Calculated properties

SrAg2GeSi (space group I4mm), (100) surface, 8.7 Å film / r²SCAN / electron work function: 3.73 eV
TaW2Mo (space group P4mm), neutral Mo vacancy, 32-atom cell, from the pure elements / MS0 (remark: doubtful: it includes the strain energy of another functional's geometry) / E_f: 4.23 eV
Al3Ni13 (space group Amm2, No. 38), Zn(Al) (next to 2 Al and 10 Ni), 1 in 6 / PBEsol (remark: doubtful) / net magnetic moment of the simulation cell (spin only): 4.734 μ_B
Sc4CN (space group P2/m, No. 10) / HSE06 / density of states within about 0.4 eV of the Fermi energy: 0.507 states/eV per atom
ordered Ga0.25Al0.75As (space group R3m, No. 160), under -2% of biaxial strain in the (0001) plane ({111} on the underlying cubic axes) / HSE06@PBE / theoretical largest energy gap near the Fermi level: 1.843 eV / theoretical energy separation between the highest filled and lowest empty states: 1.843 eV [observed: unstrained Ga0.25Al0.75As (alloy, F-43m): band gap = 2.0 eV (300 K, indirect, Schottky barrier photoresponse)]
CaIr2B2 (space group Fddd) / r²SCAN / unit cell dimension a: 5.948 Å / lattice parameter b: 9.243 Å / c-axis lattice parameter: 10.66 Å / density ρ: 10.12 g/cm³ / average nearest-neighbour interatomic distance: 2.252 Å / min. internuclear distance: 2.070 Å [observed: a = 5.877, b = 9.257, c = 10.727 Å (diffraction, on the paper's own axes)]
SnZr3N (space group Cmcm, No. 63), O(N), 1 in 6 / N12 / ΔE_sub: -1.54 eV
PtCuSrGe2 (100) (space group I-4m2, No. 119), 10.7 Å film / PBEsol / electron work function: 3.86 eV